formula, space group, theory, formation energy from the elements [eV/atom], experiment
CuMg2GaS4, I-42m, HSE06, -1.14, -
FeCo2, I4/mmm, r²SCAN, -0.14, -
K2Nb5O9, P4/mmm, r²SCAN, -2.56, -
rosiaite-type CaSb2O6, -, HSE06, -1.91, -
Sr2FePdO6, C2/m, r2SCAN+U, -1.94, -
Pt2SnBi, P-6m2, r²SCAN, -0.41, -
TaSe3, P21/m, r2SCAN+rVV10, -0.76, -
TaW4, R-3m, r²SCAN, -0.08, -
WC-type HfS, P-6m2, r2SCAN+rVV10, -1.74, -
HgCd2Te3, Cc, B3LYP, -0.48, -
Sc3ZnC, Imma, r²SCAN, -0.53, -
GdRuSb2, P4/nmm, r²SCAN, -0.71, -
Sn2As2Te5, P-3m1, r2SCAN+rVV10, -0.10, -
Ti3P-type Nb3Si, P42/n, r²SCAN, -0.48, -
Cu3AsSe4, I-42m, r²SCAN, -0.20, "formation enthalpy -150 kJ/mol, or -0.19 eV per atom (at 298 K, by electromotive force measurements)"
La2Al2Ge, Cmcm, r²SCAN, -0.73, -
Hf4ZnN2, Cmcm, r²SCAN, -1.26, -
SrRh6Si4, P-6m2, r²SCAN, -0.92, -
Ba3Ge2N2, P21/m, r²SCAN, -0.76, -
Zr3Se2S2, C2/m, r²SCAN, -1.71, -
MgGaAlS4, Pnma, r²SCAN, -1.24, -
Ag2BeSnTe4, I-4, HSE06, -0.30, -
ZrSb, Cmcm, vdW-DF-cx, -0.77, -
DySCl, P21/c, r2SCAN+rVV10, -2.57, -